Computed values

| Formula | Space group | System | Functional | Volume [Å³/atom] | experiment |
|---|---|---|---|---|---|
| Fe8Co3Pt2Ni3 | Amm2, no. 38 | - | GGA-PBEsol | 11.5 | - |
| MoIr3Co2 | C2/m | - | GGA-PBEsol | 13.1 | - |
| Mg3MoN4 | Pmn21, no. 31 | under biaxial strain of +1.5% in the (010) plane | GGA-PBEsol | 12.9 | - |
| PtSn4 | P3121, no. 152 | - | BEEF-vdW | 25.7 | PtSn4 (Ccce): volume 23.39 Å³/atom (diffraction) |
| ordered Ta0.5Nb0.5Rh3 | P4/mmm, no. 123 | under biaxial strain of -1.5% in the (001) plane | r²SCAN | 14.2 | - |
| Ag5Cu4 | I4/mmm | - | r²SCAN | 14.7 | - |
| InCuO | Cmme, no. 67 | - | GGA-PBEsol | 17.0 | - |
| TiV4Nb | F-43m, no. 216 | - | HSE | 14.6 | - |
| CaLaPt2Si4 | Amm2, no. 38 | - | r²SCAN | 19.2 | - |
| Ba2PtIrSb2 | P-6m2 | - | HSEsol | 28.5 | - |
| ordered AlGaS2.5Se0.5 | C2, no. 5 | - | r²SCAN | 18.2 | - |
| TiNbZn4 | F-43m, no. 216 | under biaxial strain of -4.5% in the (001) plane | r²SCAN | 13.9 | - |